Calculated properties

When NaSrCoH₆ (F4̄3m) is calculated with SCAN, the atomic volume is 10.4 Å³/atom. When YSc₂Pd₃ (P4/mmm) (-1.6% biaxial strain in the (001) plane) is calculated with DFT-PBEsol, the atomic volume is 18.1 Å³/atom. We ran MACE-MPA-0 (machine-learned potential) on W3Se4 (R-3) and found that its atomic volume is 22.3 Å³/atom. When Mo₂Al₃ (I4/mmm) (+1.2% biaxial strain in the (001) plane) is calculated with DFT-HSE06, the atomic volume is 15.5 Å³/atom. When WPO₄F (C2/c) (+1% biaxial strain in the (001) plane) is calculated with DFT-PBEsol, the atomic volume is 13.6 Å³/atom. We ran r2SCAN+SOC on beta-germanium telluride and found that its atomic volume is 26.7 Å³/atom. When it is measured, the volume is 26.81 Å³/atom (diffraction). We ran DFT-r2SCAN on AgNa₂AsS₄ (Pmn2₁) and found that its atomic volume is 24.8 Å³/atom. When Bi₂Si₂O₇ (Fd3̄m) is calculated with DFT-r2SCAN, the atomic volume is 11.0 Å³/atom. When YScCO (R-3m) is calculated with DFT-PBEsol, the atomic volume is 15.1 Å³/atom. When silver hexafluorotitanate (P3̄1m) is calculated with DFT-r2SCAN, the atomic volume is 14.4 Å³/atom. We ran SevenNet-0+D3(BJ) (machine-learned potential) on orthorhombic perovskite yttrium scandate (+1% uniaxial strain along [100]) and found that its atomic volume is 12.3 Å³/atom. We ran DFT-PBEsol on CaLaPt₂Ni₆B₂ (P6/mmm) (-1% biaxial strain in the (0001) plane) and found that its atomic volume is 13.1 Å³/atom. We ran DFT-PBEsol on CsIF6 (R-3m) and found that its atomic volume is 20.6 Å³/atom. We ran WC on Sr₃Mg₄Y (P4/mmm) and found that its atomic volume is 32.7 Å³/atom. When MoCo₄Al₅ (P4/mmm) is calculated with PET-OMat-S (machine-learned potential), the atomic volume is 12.3 Å³/atom. When NbMoIr₂Co₄ (Amm2) is calculated with DFT-HSE06 (remark: doubtful), the atomic volume is 13.7 Å³/atom. When Cd5ZnS3Se3 (P3m1) is calculated with DFT-PBEsol, the atomic volume is 25.5 Å³/atom. When fluorine (R3̄m) (at 4 GPa) is calculated with HSE06+D3 (remark: doubtful: two programs disagree under rVV10), the atomic volume is 12.1 Å³/atom. When Au₂InBi (P4/mmm) (-0.75% uniaxial strain along [100]) is calculated with PET-MAD-S 1.6 (machine-learned potential), the atomic volume is 24.4 Å³/atom. When Mn₃AlB₄ (Pmmm) (+2% biaxial strain in the (001) plane) is calculated with SevenNet-l3i5 (machine-learned potential) (remark: doubtful: it relaxed to a cell whose proportions differ from the given one's by over 8%), the atomic volume is 8.8 Å³/atom. When Fe₄Co₄PtNi (Amm2) (-4.5% uniaxial strain along [001]) is calculated with SevenNet-l3i5 (machine-learned potential), the atomic volume is 11.4 Å³/atom. When HfMn₂Ag₃ (P4/mmm) is calculated with DFT-r2SCAN, the atomic volume is 17.5 Å³/atom. We ran MS1 on LiLuPdGe (F4̄3m) and found that its atomic volume is 16.2 Å³/atom. When Co₄RhNi (P6̄m2) is calculated with DFT (LDA), the atomic volume is 10.7 Å³/atom.